Computed values

With DFT (r2SCAN), we obtain for tetragonal AsIn<sub>4</sub>Sb<sub>3</sub> (P-4m2) an elastic tensor component C<sub>44</sub> of 30.48 GPa, a ν<sub>H</sub> of 0.300, an empirically estimated Vickers hardness of 3.534 GPa, a polycrystalline longitudinal elastic wave velocity v<sub>l</sub> of 3.835 km s⁻¹, a polycrystalline transverse sound velocity of 2.049 km s⁻¹ and a Debye characteristic temperature from elastic data of 211.4 K.
Calculations on tetragonal Br<sub>4</sub>CuLiRb (I-4m2) with PET-OMat-S (machine-learned potential) yield an elastic tensor component C<sub>44</sub> of 4.06 GPa, a ν<sub>H</sub> of 0.307, a polycrystalline longitudinal elastic wave velocity v<sub>l</sub> of 2.515 km s⁻¹, a polycrystalline transverse sound velocity of 1.327 km s⁻¹ and a Debye characteristic temperature from elastic data of 133.1 K.
With vdW-DF-cx, we obtain for rock-salt HfN an elastic tensor component C<sub>44</sub> of 117.5 GPa, a ν<sub>H</sub> of 0.263, a polycrystalline longitudinal elastic wave velocity v<sub>l</sub> of 5.964 km s⁻¹, a polycrystalline transverse sound velocity of 3.383 km s⁻¹ and a Debye characteristic temperature from elastic data of 495.6 K. As measured, it has a C44 of 150 GPa (295 K, neutron scattering), a Poisson's ratio of 0.25 (cubic) and a Debye temperature of 421 K (calorimetric).
With SevenNet-0 (machine-learned potential), we obtain for Sr2CuTeO6 (I4/m) an elastic tensor component C<sub>44</sub> of 16.06 GPa, a ν<sub>H</sub> of 0.381, a polycrystalline longitudinal elastic wave velocity v<sub>l</sub> of 4.983 km s⁻¹, a polycrystalline transverse sound velocity of 2.188 km s⁻¹ and a Debye characteristic temperature from elastic data of 312.4 K. When it is measured, the Debye temperature is 381 K (polycrystal, calorimetric, T^3 term of the heat capacity below 10 K).
Calculations on TaSi4C5 (R3m) with PET-OMat-S (machine-learned potential) yield an elastic tensor component C<sub>44</sub> of 73.11 GPa.
Calculations on tetragonal Al<sub>4</sub>CuRu (P4/mmm) with PET-OMat-S (machine-learned potential) yield an elastic tensor component C<sub>44</sub> of 44.81 GPa, a ν<sub>H</sub> of 0.291, a polycrystalline longitudinal elastic wave velocity v<sub>l</sub> of 6.188 km s⁻¹, a polycrystalline transverse sound velocity of 3.361 km s⁻¹ and a Debye characteristic temperature from elastic data of 435.7 K.
Calculations on tetragonal OPb (P4<sub>2</sub>/mmc) with PET-OMat-S (machine-learned potential) yield an elastic tensor component C<sub>44</sub> of 17.76 GPa, a ν<sub>H</sub> of 0.338, a polycrystalline longitudinal elastic wave velocity v<sub>l</sub> of 3.048 km s⁻¹, a polycrystalline transverse sound velocity of 1.509 km s⁻¹ and a Debye characteristic temperature from elastic data of 182.7 K.
Calculations on cubic O<sub>3</sub>Re with DFT (PBEsol) yield an elastic tensor component C<sub>44</sub> of 68.17 GPa, a ν<sub>H</sub> of 0.285, a polycrystalline longitudinal elastic wave velocity v<sub>l</sub> of 7.704 km s⁻¹, a polycrystalline transverse sound velocity of 4.223 km s⁻¹ and a Debye characteristic temperature from elastic data of 590.6 K. In experiments on it, the C44 is 68 GPa (O3Re type, single crystal, 303 K, free vibration resonance), the Poisson's ratio is 0.235 (cubic, 293 K, Hill average from single-crystal elastic constants, resonance) and the Debye temperature is 460 K (O3Re type, calorimetric, from low-temperature specific heat).
With MACE-MPA-0 (machine-learned potential), we obtain for tetragonal Co<sub>4</sub>Mn<sub>5</sub>Ni (P4/mmm) an elastic tensor component C<sub>44</sub> of 135.7 GPa, a ν<sub>H</sub> of 0.266, a polycrystalline longitudinal elastic wave velocity v<sub>l</sub> of 6.179 km s⁻¹, a polycrystalline transverse sound velocity of 3.491 km s⁻¹ and a Debye characteristic temperature from elastic data of 504.3 K.
With PET-OMat-S (machine-learned potential), we obtain for tetragonal Eu<sub>2</sub>STe (P4/mmm) an elastic tensor component C<sub>44</sub> of 18.94 GPa, a ν<sub>H</sub> of 0.221, a polycrystalline longitudinal elastic wave velocity v<sub>l</sub> of 3.524 km s⁻¹, a polycrystalline transverse sound velocity of 2.109 km s⁻¹ and a Debye characteristic temperature from elastic data of 221.8 K.
With PET-MAD-S 1.6 (machine-learned potential), we obtain for tetragonal GaIn<sub>2</sub>N<sub>3</sub> (I-4m2) an elastic tensor component C<sub>44</sub> of 100.2 GPa, a ν<sub>H</sub> of 0.303, an empirically estimated Vickers hardness of 10.44 GPa, a polycrystalline longitudinal elastic wave velocity v<sub>l</sub> of 6.034 km s⁻¹, a polycrystalline transverse sound velocity of 3.210 km s⁻¹ and a Debye characteristic temperature from elastic data of 442.3 K.
Calculations on trigonal O<sub>9</sub>Sr<sub>3</sub>Ti<sub>2</sub>Zr (P-3m1) with rigid-ion Morse (force field) yield an elastic tensor component C<sub>44</sub> of 88.13 GPa.